Computed values

Compound, Space group, Case, Theory, Remark, Result, experimental value
CaMgPd, "Pnma, #62", -, TM, -, calculated band gap 0.00 eV, -
Ti4In2C, "I4_1/amd, #141", -, MS-B86bl, -, calculated band gap 0.00 eV, -
Heusler Ni2CuSb(110) slab, -, 8.3 Å film, GGA-PBEsol, -, vacuum work function 4.67 eV, -
FeB-type YCu, -, -, r²SCAN, -, density of states within about 0.4 eV of the Fermi energy 0.700 states/eV per atom, -
ZrNi5B2, "Immm, #71", -, HSE, -, density of states within about 0.2 eV of the Fermi energy 0.273 states/eV per atom, -
VPd3, -, "(111)-oriented film, about 11 Å thick, with Ni for the outermost Pd", GGA-PBEsol, -, vacuum work function 4.73 eV, -
PtAu4Ag, "Cmmm, #65", "neutral gold-on-platinum antisite, 36-atom cell", r2SCAN+D3(BJ), -, density of states within about 0.4 eV of the Fermi energy 0.270 states/eV per atom, -
HfZrCr4, "F-43m, #216", "neutral chromium-on-hafnium antisite, 24-atom cell", LDA, -, density of states within about 0.4 eV of the Fermi energy 0.857 states/eV per atom; DOS spin polarization near EF 7.31 %; total spin magnetic moment of the cell 0.329 μB; maximum local spin moment 1.367 μB, -
BaPt2As, I-42d, "(110) surface, 7.3 Å film", GGA-PBEsol, -, surface energy γ 0.89 J m-2, -
Zr3Ta2C5(100) slab, "C2/m, #12", 9.3 Å film, TM, -, calculated band gap 0.00 eV, -
SrCaAuP, "Cm, #8", -, MN15-L, doubtful, me* 0.50 m_e, -
PdSn2, "Fm-3m, #225", -, r2SCAN-L, -, cell volume per atom 23.3 Å3/atom, PdSn2 (I41/acd): volume = 21.37 Å³/atom (diffraction)